Within rev-vdW-DF2, rhombohedral Ge4SiC5 (R3m, #160) is found to have an electronic density of states near the Fermi level (within about 0.2 eV) of 0.159 states/eV per atom.
hexagonal CuNb2 (P63/mmc, #194) was studied in GGA-PBEsol, where its electronic density of states near the Fermi level (within about 0.2 eV) equals 0.909 states/eV per atom.
Within r2SCAN-L, cubic AgTi (Pm-3m, #221) is found to have an electronic density of states near the Fermi level (within about 0.2 eV) of 0.782 states/eV per atom, a Fermi-surface average of v_F of 3.287 10⁵ m/s, a spin polarization around the Fermi energy of 5.21 %, a largest local spin magnetic moment μ_spin of 0.780 Bohr magnetons and a ΔE relative to P4/mmm of -15.65 meV/atom.
TaNbC2 (P-3m1) was studied in AM05 (remark: doubtful), where its electronic density of states near the Fermi level (within about 0.2 eV) equals 0.501 states/eV per atom.
Within GGA-PBEsol, hexagonal SnCuHf (P63/mmc, #194) is found to have an electronic density of states near the Fermi level (within about 0.2 eV) of 0.346 states/eV per atom.
HfWS4 (C2/m) (on the lattice of HfTiS4) was studied in BEEF-vdW, where its electronic density of states near the Fermi level (within about 0.2 eV) equals 0.645 states/eV per atom.
Within vdW-DF2, trigonal CoRuAcO6 (P312, #149) ((10-10)-plane biaxial strain: -3%) is found to have an electronic density of states near the Fermi level (within about 0.2 eV) of 0.438 states/eV per atom, a spin polarization around the Fermi energy of 75.95 % and a largest local spin magnetic moment μ_spin of 1.332 Bohr magnetons.
tetragonal GaCo7 (I4/mmm, #139) was studied in GGA-PBEsol, where its electronic density of states near the Fermi level (within about 0.2 eV) equals 1.292 states/eV per atom, its spin polarization around the Fermi energy equals -75.91 %, its polycrystalline shear modulus in the Voigt-Reuss-Hill approximation equals 91.40 GPa, its Young's modulus (Voigt–Reuss–Hill average) equals 242.3 GPa, its single-crystal elastic constant C11 equals 302.2 GPa and its single-crystal elastic constant C12 equals 194.8 GPa.
monoclinic InAuPd4 (C2/m, #12) was studied in r²SCAN, where its electronic density of states near the Fermi level (within about 0.2 eV) equals 0.419 states/eV per atom.
Within vdW-DF3-opt2, Zr2Br5Cl (Amm2) is found to have an electronic density of states near the Fermi level (within about 0.2 eV) of 0.539 states/eV per atom.
Within MGGAC, YNiGe (P63/mmc) (on the lattice of LaNiGe) is found to have an electronic density of states near the Fermi level (within about 0.2 eV) of 0.833 states/eV per atom, a spin polarization around the Fermi energy of -13.98 % and a largest local spin magnetic moment μ_spin of 0.081 Bohr magnetons.
cubic RhMoTi2 (Fm-3m, #225) was studied in GGA-PBEsol, where its electronic density of states near the Fermi level (within about 0.2 eV) equals 0.915 states/eV per atom and its Fermi-surface average of v_F equals 3.481 10⁵ m/s.
LaNiGa3 (I4mm) (+1.5% uniaxial strain along [001], other dimensions held) was studied in mBEEF, where its electronic density of states near the Fermi level (within about 0.2 eV) equals 0.485 states/eV per atom.
Ti3S (P6322) was studied in WC (remark: doubtful: the average over energy may be far from the value at the Fermi level itself, and can even change the other way), where its electronic density of states near the Fermi level (within about 0.2 eV) equals 0.685 states/eV per atom.
Hf4AuGeC2 (P-6m2) (+3% biaxial strain in the (0001) plane) was studied in MVS, where its electronic density of states near the Fermi level (within about 0.2 eV) equals 0.429 states/eV per atom.
Within DFT-LDA, tetragonal Sn2CoNiSr (P4/nmm, #129) is found to have an electronic density of states near the Fermi level (within about 0.2 eV) of 0.871 states/eV per atom.
Within GGA-PBEsol, tetragonal Al5CoWTi3 (P4mm, #99) is found to have an electronic density of states near the Fermi level (within about 0.2 eV) of 0.731 states/eV per atom.
monoclinic Ni3Pt4W2 (C2/m, #12) (+1.2% [100] uniaxial strain) was studied in r²SCAN, where its electronic density of states near the Fermi level (within about 0.2 eV) equals 0.446 states/eV per atom, its elastic strain energy equals 1.638 meV/atom and its σ_uniaxial (tensile > 0) equals 3.192 GPa.
TiCo2Sn (P4/mmm) (+1% biaxial strain in the (001) plane, other dimensions held) was studied in r²SCAN, where its electronic density of states near the Fermi level (within about 0.2 eV) equals 0.205 states/eV per atom, its Fermi-surface average of v_F equals 5.416 10⁵ m/s, its spin polarization around the Fermi energy equals 74.66 %, its largest local spin magnetic moment μ_spin equals 1.318 Bohr magnetons, its elastic strain energy equals 3.136 meV/atom and its average in-plane stress (tensile positive) equals 3.420 GPa. Experiment gives unstrained TiCo2Sn (Fm-3m) an ordered moment of 1.03 μB (for Co, Moment per Co).
Ti4CoZn3 (P4/mmm) was studied in r2SCAN+rVV10, where its electronic density of states near the Fermi level (within about 0.2 eV) equals 0.679 states/eV per atom.
tetragonal ZnSr4 (I4/mmm, #139) was studied in DFT-LDA, where its electronic density of states near the Fermi level (within about 0.2 eV) equals 0.791 states/eV per atom.
Within r²SCAN, eta-AuSn4 (Ccce) is found to have an electronic density of states near the Fermi level (within about 0.2 eV) of 0.404 states/eV per atom.
tetragonal Hf2N (I41/amd, #141) (+1.6% [110] uniaxial strain) was studied in r²SCAN, where its electronic density of states near the Fermi level (within about 0.2 eV) equals 0.414 states/eV per atom, its elastic strain energy equals 2.728 meV/atom and its σ_uniaxial (tensile > 0) equals 3.607 GPa.
Within r²SCAN, orthorhombic Co2V (Immm, #71) (remark: doubtful) is found to have an electronic density of states near the Fermi level (within about 0.2 eV) of 0.842 states/eV per atom, a Fermi-surface average of v_F of 3.385 10⁵ m/s, a spin polarization around the Fermi energy of -24.77 %, a polycrystalline shear modulus in the Voigt-Reuss-Hill approximation of 85.16 GPa, a Young's modulus (Voigt–Reuss–Hill average) of 223.6 GPa and a largest local spin magnetic moment μ_spin of 1.557 Bohr magnetons.
Hf2Nb2WC5 (R3m) (-0.8% biaxial strain in the (0001) plane) was studied in r²SCAN, where its electronic density of states near the Fermi level (within about 0.2 eV) equals 0.255 states/eV per atom, its elastic strain energy equals 2.876 meV/atom and its average in-plane stress (tensile positive) equals -5.053 GPa.
hexagonal NiMn6As2 (P-62m, #189) was studied in DFT-LDA (remark: doubtful), where its electronic density of states near the Fermi level (within about 0.2 eV) equals 1.071 states/eV per atom, its spin polarization around the Fermi energy equals -20.44 % and its largest local spin magnetic moment μ_spin equals 2.744 Bohr magnetons.
BaYCu2Pb2 (P-3m1) was studied in vdW-DF-cx, where its electronic density of states near the Fermi level (within about 0.2 eV) equals 0.453 states/eV per atom.
Within WC, cubic Cu2LaMg (Fm-3m, #225) is found to have an electronic density of states near the Fermi level (within about 0.2 eV) of 0.801 states/eV per atom and a Fermi-surface average of v_F of 4.030 10⁵ m/s.
Within PBEsol+SOC, Hf2W7 (P-3m1) is found to have an electronic density of states near the Fermi level (within about 0.2 eV) of 0.636 states/eV per atom.
Within r²SCAN, tetragonal PtRu7 (P4/mmm, #123) is found to have an electronic density of states near the Fermi level (within about 0.2 eV) of 0.981 states/eV per atom.
Rh2Li3 (R-3m) (at 4 GPa) was studied in r²SCAN, where its electronic density of states near the Fermi level (within about 0.2 eV) equals 0.853 states/eV per atom.
Within GGA-PBEsol, tetragonal USbBi (P4/nmm, #129) is found to have an electronic density of states near the Fermi level (within about 0.2 eV) of 2.674 states/eV per atom, a spin polarization around the Fermi energy of 85.55 % and a largest local spin magnetic moment μ_spin of 1.949 Bohr magnetons.